First-principles data

| Formula | Space group | Case | Method | Remark | Result | measured |
|---|---|---|---|---|---|---|
| D022-Mn3Ga | - | - | optB88-vdW | - | DOS near E_F (about ±0.2 eV) 0.805 states/eV per atom; ⟨v_F⟩ 2.817 10⁵ m/s; DOS spin polarization near E_F -54.89 %; largest atomic spin magnetic moment 2.914 μB | ordered moment = 2 μB (powder, for Mn, neutron diffraction) |
| Mo6SiAs | Pm-3 | - | DFT (r2SCAN) | - | DOS near E_F (about ±0.2 eV) 0.468 states/eV per atom | - |
| hexagonal WC | P-6m2 | +3% biaxial strain in the (11-20) plane | AM05 | - | DOS near E_F (about ±0.2 eV) 0.142 states/eV per atom; strain-induced change in total energy 51.41 meV/atom; average in-plane stress (tensile positive) 26.13 GPa | - |
| InGa | Fd-3m | - | DFT (r2SCAN) | - | DOS near E_F (about ±0.2 eV) 0.441 states/eV per atom | - |
| Mg3TiRh4 | P4/mmm | - | hybrid DFT (HSE06) | - | DOS near E_F (about ±0.2 eV) 0.290 states/eV per atom | - |
| Y2Ag | I4/mcm | - | DFT (PBEsol) | - | DOS near E_F (about ±0.2 eV) 1.881 states/eV per atom; second-order elastic constant C11 65.59 GPa; second-order elastic constant C12 68.67 GPa; second-order elastic constant C13 45.28 GPa; second-order elastic constant C33 63.87 GPa; second-order elastic constant C44 -5.96 GPa | - |
| AlNiP | I4/mmm | - | WC | - | DOS near E_F (about ±0.2 eV) 0.385 states/eV per atom | - |
| TiP-type ZrAs | - | - | hybrid DFT (HSE06) | - | DOS near E_F (about ±0.2 eV) 0.255 states/eV per atom | - |
| Nb3Pd | P4/mmm | - | DFT (r2SCAN) | doubtful | DOS near E_F (about ±0.2 eV) 0.984 states/eV per atom | - |
| L12 Au3Cu | - | +2% biaxial strain in the (110) plane | hybrid DFT (HSE06) | doubtful: the k-mesh, or the interpolation on it, may be too coarse | DOS near E_F (about ±0.2 eV) 0.279 states/eV per atom; ⟨v_F⟩ 10.01 10⁵ m/s | - |
| InTiPt6 | P4/mmm | - | r2SCAN-L | - | DOS near E_F (about ±0.2 eV) 0.551 states/eV per atom | - |
| TiNi2B2 | I4/mmm | - | rVV10 | - | DOS near E_F (about ±0.2 eV) 0.597 states/eV per atom | - |